Formula	Symmetry	System	Method	Remark	Result	experiment
AuZrBeLi	F-43m, No. 216	-	PBEsol	-	lowest optical phonon at the zone centre (negative if imaginary) 187.4 cm⁻¹; mean lattice thermal conductivity at 300 K 8.723 W/(m K); mean lattice thermal conductivity at 300 K with a single isotope of each element 8.982 W/(m K)	-
MgZnHg4S5Se	Cm	-	PET-OMAD-S (machine-learned potential)	-	bulk modulus 58 GPa	-
SnPtBaGe2	I4mm, No. 107	-	MACE-MPA-0 (machine-learned potential)	-	shear modulus (Hill average) 28.82 GPa; Young's modulus (Hill average) 75.75 GPa; elastic constant C11 108.2 GPa; elastic constant C12 49.77 GPa; elastic constant C13 47.54 GPa; elastic constant C33 105.6 GPa	-
NiTe2	Pa-3, No. 205	-	r2SCAN	-	bulk modulus 82 GPa	NiTe2 (P-3m1): bulk modulus = 53.3 GPa (synchrotron powder XRD at room temperature)
zircon-type VDyO4	-	-	SOGGA	-	largest spin moment on one atom 4.858 μB	ordered moment = 9 μB (for Dy, 1.85 K)
Zr2NaKO6	Cm, No. 8	-	LDA	doubtful: the cell and its end members may not have kept one structure	energy of mixing from KZrO3 and NaZrO3 in the C2/m structure 7.194 meV/atom	-
NiV3Nb2	R-3m, No. 166	-	vdW-DF2	-	volume 15 Å³ per atom	-
GaCuSe2	P63/mmc, No. 194	-	PBEsol	-	bulk modulus 60 GPa	GaCuSe2 (chalcopyrite, I-42d): bulk modulus = 71 GPa
AlCuPd2	I4/mmm, No. 139	-	PBEsol	-	resistivity times mean free path, ρλ (mean over directions) 10.53 10⁻¹⁶ Ω m²; resistivity times mean free path, ρλ (in the basal plane) 14.50 10⁻¹⁶ Ω m²; resistivity times mean free path, ρλ (along c) 6.807 10⁻¹⁶ Ω m²; Poisson's ratio (Hill average) 0.341; longitudinal speed of sound in a polycrystal 5.353 km/s; transverse speed of sound in a polycrystal 2.629 km/s	-
wurtzite BAs	P63mc	-4.5% uniaxial strain along [0001], other dimensions held	PBEsol	-	energy relative to the unstrained cell 35.73 meV/atom; uniaxial stress, positive in tension -19.37 GPa	-
AgNaF6	R-3, No. 148	under uniaxial strain of +2% in the [1-100] direction	M05-2X	-	calculated band gap 7.3 eV	-
PtTa5	C2/m, No. 12	+1.5% biaxial strain parallel to (100), zero out-of-plane strain	N12	-	density of states within about 0.2 eV of the Fermi level 0.695 states/eV per atom; energy relative to the unstrained cell 10.83 meV/atom; mean in-plane stress, positive in tension 7.016 GPa	-
MoTaNb2	Cmm2, No. 35	-	r2SCAN	-	volume 17 Å³ per atom	-
RbBrCl2	R-3m, No. 166	-	vdW-DF2	-	lowest optical phonon at the zone centre (negative if imaginary) 63.25 cm⁻¹	-
Sc2Cu2STe3	C2, No. 5	+1% isotropic strain within the (100) plane	r2SCAN+D3(BJ)	-	volume 23 Å³ per atom	-
Sc2CuAgS4	I-42m, No. 121	-	HSE06	-	volume 23 Å³ per atom	-
Cs2TlPO4	Imm2	-	r2SCAN+D3(BJ)-ATM	-	formation energy -2.1 eV per atom	-
ZnAgCl3	Cmc21, No. 36	-	vdW-DF2	-	bulk modulus 20 GPa	-
ZnCdTe2	Pmc21, No. 26	[100], [001] shear strain component = +4.5%	r2SCAN	without LO-TO splitting	highest zone-center phonon frequency 176 cm⁻¹	-
YAgTe2	R3m, No. 160	-	vdW-DF-cx	-	bulk modulus 33 GPa	-
W5Ti3	Cmmm, No. 65	-	AM05	-	density of states within about 0.2 eV of the Fermi level 1.190 states/eV per atom	-
AgNi2Sb	Fm-3m, No. 225	-	MACE-MPA-0 (machine-learned potential)	-	volume 15 Å³ per atom	-
GeSi9	R3m	-	r2SCAN	without LO-TO splitting	highest zone-center phonon frequency 512 cm⁻¹	-
BiLaNa2S4	P2/m, No. 10	-	PBEsol	-	static dielectric constant 28	-